monoclinic Zr₃Ge₂SiN₈ (space group Pm, No. 6); HSE06@PBE; calculated smallest direct gap 3.254 eV
trigonal AlGa₂As₃ (space group P3m1, No. 156), +2.4% equibiaxial strain in (0001); HSE06@PBE; calculated smallest direct gap 1.008 eV
rhombohedral Al₂NP (space group R3m, No. 160), +2% equibiaxial strain in (0001); r2SCAN+rVV10 (remark: doubtful: the gap is so narrow that the bands may be crossed or inverted); calculated smallest direct gap 0.091 eV
orthorhombic GeF₂ (space group P2₁2₁2₁, No. 19), -1.5% equibiaxial strain in (100); HSE06@PBE; calculated smallest direct gap 5.610 eV
B3P2Sb (space group Cmc21), on the lattice of B3P2As; r2SCAN; calculated smallest direct gap 0.582 eV
cubic Rb3Bi (space group Fm-3m), +1.5% uniaxial strain along [111]; r2SCAN; calculated smallest direct gap 0.630 eV
orthorhombic AgCsCl₂; SCAN; calculated smallest direct gap 3.232 eV
monoclinic Zn₂CdSeTe₂ (space group Cm, No. 8), cell parameters taken from CdZn₂STe₂; PBEsol; calculated smallest direct gap 0.837 eV
monoclinic Ti₂BaO₅ (space group C2, No. 5); PBEsol; calculated smallest direct gap 2.607 eV
monoclinic CdSbS₂Br (space group C2/m, No. 12), uniaxial [100] strain of -3%; LDA; calculated smallest direct gap 1.337 eV
orthorhombic Al₃LuLa₂O₉ (space group Cmmm, No. 65), at 7.5 gigapascals; PBE; calculated smallest direct gap 3.646 eV
MgZnO2 (space group P3m1), -3% biaxial strain in the (10-10) plane; r2SCAN+D4; calculated smallest direct gap 3.152 eV [measured: MgZnO2 (alloy, P63mc): band gap 4.5 eV (film)]
SnSiO4 (space group Cmmm); LDA+U; calculated smallest direct gap 1.977 eV
TeSO6 (space group R-3); HSE06@PBE; calculated smallest direct gap 2.917 eV
monoclinic Cd₂P₂O₇ (space group C2/m, No. 12), cell parameters taken from Cd₂V₂O₇; HSE06; calculated smallest direct gap 4.170 eV
tetragonal AlPO₄ (space group I4̄, No. 82), -2.25% equibiaxial strain in (001); HSE06@PBE; calculated smallest direct gap 7.779 eV
tetragonal SnHf₃O₈ (space group P4̄m2, No. 115); GW (G₀W₀@PBEsol); calculated smallest direct gap 4.322 eV
Ge3Si3N8 (space group Pm), +3% biaxial strain in the (100) plane, other dimensions held; HSE06@PBE; calculated smallest direct gap 3.858 eV
4H-SnS₂, biaxially strained by +1.6% in the (0001) plane, cell otherwise fixed; HSE06; calculated smallest direct gap 2.275 eV [measured: unstrained SnS2 (P-3m1): smallest direct gap 2.88 eV (optical measurement)]
3R-MoTe₂ (space group R3m, No. 160); GW (G₀W₀@PBE); calculated smallest direct gap 1.477 eV [measured: MoTe2 (P63/mmc): smallest direct gap 1.03 eV (room-temperature photoluminescence)]
trigonal ZnSiN₂ (space group P3m1, No. 156); revPBE+D3(BJ); calculated smallest direct gap 0.926 eV
rhombohedral BiKF₄ (space group R3̄m, No. 166); GW (G₀W₀@PBE); calculated smallest direct gap 7.298 eV
cubic WCaBa₂O₆ (space group Fm3̄m, No. 225), -0.8% equibiaxial strain in (001); HSE06@PBE; calculated smallest direct gap 4.691 eV [measured: unstrained WCaBa2O6 (I4/m): optical gap 3.6 eV (at room temperature, from the onset of optical absorption)]
spinel Ge₃N₄, biaxially strained by +2% in the (111) plane, cell otherwise fixed; HSE06@PBE; calculated smallest direct gap 3.037 eV